Calculated properties

crystal & space group & measured & functional & remark & result \\
\hline
CFN & I4mm & - & SevenNet-0+D3(BJ) (machine-learned potential) & without LO-TO splitting & top zone-centre optical mode 2453 cm-1 \\
rock-salt YTe & - & volume 28.30 Å³/atom (diffraction) & HSE06 & - & mean atomic volume 28.9 Å³/atom \\